formula	space group	system	theory	result	lab value
Sb₂Se₂Te	-	two-dimensional structure	PBE	unit-cell parameter a 4.149 Å; average nearest-neighbour interatomic distance 2.930 Å; thickness between the outermost atoms 6.998 Å	-
ordered W₀.₅Mo₀.₅Se₀.₅Te₁.₅	P3m1	-3% biaxial strain in the (0001) plane	rev-vdW-DF2	unit-cell parameter a 3.373 Å; cell length c 14.02 Å; density 8.915 g/cm³; average nearest-neighbour interatomic distance 2.658 Å; minimum first-shell distance around Se 2.545 Å; longest Se bond length in the first coordination shell 2.545 Å	-
molybdenum disulfide (MoS₂)	-	two-dimensional structure	PBE	unit-cell parameter a 3.185 Å; b-axis lattice constant 5.727 Å; average nearest-neighbour interatomic distance 2.418 Å; thickness between the outermost atoms 3.464 Å	-
ZnSiN2	P-6m2	at 3 GPa	r²SCAN+rVV10	unit-cell parameter a 3.144 Å; cell length c 5.273 Å; density 4.468 g/cm³; average nearest-neighbour interatomic distance 1.815 Å; minimum first-shell distance around Si 1.815 Å; longest Si bond length in the first coordination shell 1.815 Å	-
Zr3N	R-3c	-1.5% biaxial strain in the (0001) plane	PBEsol	unit-cell parameter a 5.527 Å; cell length c 15.75 Å; density 6.879 g/cm³; average nearest-neighbour interatomic distance 2.235 Å; minimum first-shell distance around N 2.235 Å; longest N bond length in the first coordination shell 2.235 Å	-
Re₂AgGa	P4/mmm	at 2 GPa	r2SCAN	unit-cell parameter a 2.981 Å; cell length c 6.666 Å; density 15.42 g/cm³; average nearest-neighbour interatomic distance 2.629 Å; minimum first-shell distance around Ga 2.565 Å; longest Ga bond length in the first coordination shell 2.565 Å	-
pyrochlore Cd₂Re₂O₇	-	-	PBEsol	unit-cell parameter a 10.27 Å; density 8.707 g/cm³; average nearest-neighbour interatomic distance 2.014 Å	a = 10.223 Å (α-pyrochlore), density 8.82 g/cm³ (pyrochlore, single crystal, pycnometry)
AlHfGeN	P-6m2	at 1.5 GPa	rev-vdW-DF2	unit-cell parameter a 3.265 Å; cell length c 15.64 Å; density 6.720 g/cm³; average nearest-neighbour interatomic distance 2.424 Å; average distance from the Hf site to its 3 nearest neighbors 2.034 Å	-
V7Ir3Pt18	P-3m1	-	PBE	unit-cell parameter a 5.524 Å; cell length c 15.77 Å	-
CuFeSiO4	Pnma	-	PBE+U	unit-cell parameter a 10.98 Å; b-axis lattice constant 5.992 Å; cell length c 4.830 Å	-
ordered ZnS₀.₅Te₀.₅	P3m1	-	PBEsol	unit-cell parameter a 4.034 Å; cell length c 6.638 Å; density 5.156 g/cm³; average nearest-neighbour interatomic distance 2.400 Å	-
Rb2K2Co3O6	C2/m	-	PBE+U	unit-cell parameter a 9.379 Å; b-axis lattice constant 6.310 Å; cell length c 7.987 Å; ∠(a, c) of the conventional cell 91.60 degrees	-
CaV4O9	P4/n	-	PBE+U	unit-cell parameter a 8.427 Å; cell length c 5.191 Å	a = 8.333, c = 5.008 Å (diffraction)
TaVN₂	P6̄	-	PBE	unit-cell parameter a 5.093 Å; cell length c 5.595 Å; density 10.30 g/cm³; average nearest-neighbour interatomic distance 2.047 Å; minimum first-shell distance around N 2.023 Å; longest N bond length in the first coordination shell 2.127 Å	-
aluminum sulfide (Al₂S₃)	R3̄c	+3% biaxial strain in the (0001) plane	PBE	unit-cell parameter a 6.256 Å; cell length c 16.18 Å; density 2.728 g/cm³; average nearest-neighbour interatomic distance 2.438 Å; minimum first-shell distance around Al 2.438 Å; longest Al bond length in the first coordination shell 2.492 Å	unstrained Al2S3 (γ, R-3c): density 2.36 g/cm³
PbSi₅C₆	P3m1	-	PBE	unit-cell parameter a 3.201 Å; cell length c 15.88 Å; density 4.945 g/cm³; average nearest-neighbour interatomic distance 1.913 Å	-
Fe₃Co	Cmmm	+1.5% uniaxial strain along [010]	PBE	unit-cell parameter a 2.819 Å; b-axis lattice constant 4.089 Å; cell length c 8.041 Å; density 8.114 g/cm³; average nearest-neighbour interatomic distance 2.449 Å; minimum first-shell distance around Fe 2.442 Å	-
B₂NP	Cm	-1.2% uniaxial strain along [001]	PBE+D3(BJ)	unit-cell parameter a 5.737 Å; b-axis lattice constant 2.748 Å; cell length c 4.895 Å; density 2.911 g/cm³; average nearest-neighbour interatomic distance 1.608 Å; minimum first-shell distance around N 1.509 Å	-
ordered Ba₀.₅Sr₀.₅Pb₃	Fm3̄m	-	r2SCAN	unit-cell parameter a 10.11 Å; density 9.426 g/cm³; average nearest-neighbour interatomic distance 3.576 Å	-
BaSb₂	P2₁/m	-1.5% uniaxial strain along [010]	PBE	unit-cell parameter a 5.274 Å; b-axis lattice constant 4.393 Å; cell length c 9.551 Å; density 5.826 g/cm³; average nearest-neighbour interatomic distance 3.148 Å; minimum first-shell distance around Ba 3.570 Å	-
lithium metathioborate (LiBS₂)	R3m	at 8 GPa	PBE	unit-cell parameter a 3.262 Å; cell length c 18.02 Å; density 2.456 g/cm³; average nearest-neighbour interatomic distance 1.935 Å; minimum first-shell distance around B 1.751 Å; longest B bond length in the first coordination shell 1.751 Å	-
titanium monosulfide (TiS)	P6₃/mmc	-	LDA	unit-cell parameter a 3.183 Å; cell length c 6.348 Å; density 4.765 g/cm³; average nearest-neighbour interatomic distance 2.428 Å; minimum first-shell distance around Ti 2.428 Å; longest Ti bond length in the first coordination shell 2.428 Å	a = 3.299, c = 6.38 Å (NiAs type), density 4.57 g/cm³ (x-ray)
W₂MoO₉	Cmmm	+2.4% uniaxial strain along [010]	PBEsol	unit-cell parameter a 7.371 Å; b-axis lattice constant 13.10 Å; cell length c 3.798 Å; density 5.500 g/cm³; average nearest-neighbour interatomic distance 1.907 Å; minimum first-shell distance around W 1.899 Å	-
InGa7PAs7	Cm	+1% biaxial strain in the (001) plane	PBE	unit-cell parameter a 28.02 Å; b-axis lattice constant 4.111 Å; cell length c 7.021 Å; density 4.927 g/cm³; average nearest-neighbour interatomic distance 2.480 Å; minimum first-shell distance around P 2.418 Å	-
TiMoTe₄	P2₁/m	-1.5% biaxial strain in the (001) plane	PBE+D3(BJ)	unit-cell parameter a 6.256 Å; b-axis lattice constant 3.478 Å; cell length c 13.68 Å; density 7.370 g/cm³; average nearest-neighbour interatomic distance 2.722 Å; minimum first-shell distance around Te 2.684 Å	-
B3 zinc oxide	-	-0.8% uniaxial strain along [111]	PBE	unit-cell parameter a 4.614 Å; density 5.504 g/cm³; average nearest-neighbour interatomic distance 1.997 Å; minimum first-shell distance around Zn 1.997 Å; longest Zn bond length in the first coordination shell 1.998 Å; average lateral strain 0.234 %	unstrained ZnO (phase not stated): density 5.68 g/cm³ (single crystal, hexagonal, class 6mm); unstrained ZnO (zinc-blende, F-43m): a = 4.47 Å
MgPtO₂	R3̄m	-	PBE	unit-cell parameter a 2.977 Å; cell length c 18.34 Å; density 8.901 g/cm³; average nearest-neighbour interatomic distance 1.962 Å	-
BaFeSiO₄	Pnma	-	PBE+U	unit-cell parameter a 11.83 Å; b-axis lattice constant 7.242 Å; cell length c 4.930 Å	-
Cu₃VSe₂S₂	Cmm2	+2.4% biaxial strain in the (010) plane	r2SCAN	unit-cell parameter a 7.801 Å; b-axis lattice constant 7.758 Å; cell length c 5.607 Å; density 4.538 g/cm³; average nearest-neighbour interatomic distance 2.275 Å; minimum first-shell distance around Se 2.341 Å	-
KLaHfTiO6	F-43m	-	r2SCAN	unit-cell parameter a 7.997 Å; density 6.498 g/cm³; average nearest-neighbour interatomic distance 2.136 Å; minimum first-shell distance around K 2.828 Å; longest K bond length in the first coordination shell 2.828 Å	-
HfTiO4	Pmn21	-1.2% biaxial strain in the (010) plane	PBEsol	unit-cell parameter a 3.836 Å; b-axis lattice constant 6.293 Å; cell length c 9.113 Å; density 4.384 g/cm³; average nearest-neighbour interatomic distance 1.879 Å; minimum first-shell distance around Ti 1.790 Å	unstrained HfTiO4 (Pbcn): density 7.21 g/cm³
stannite Cu₂ZnGeTe₄	-	-	r2SCAN	unit-cell parameter a 6.025 Å; cell length c 11.99 Å; density 5.919 g/cm³; average nearest-neighbour interatomic distance 2.580 Å; minimum first-shell distance around Te 2.554 Å; longest Te bond length in the first coordination shell 2.667 Å	a = 5.954 Å (reported as stannite, Cu/Zn disorder likely, X-ray diffraction), density 6.067 g/cm³ (stannite, 300 K, X-ray)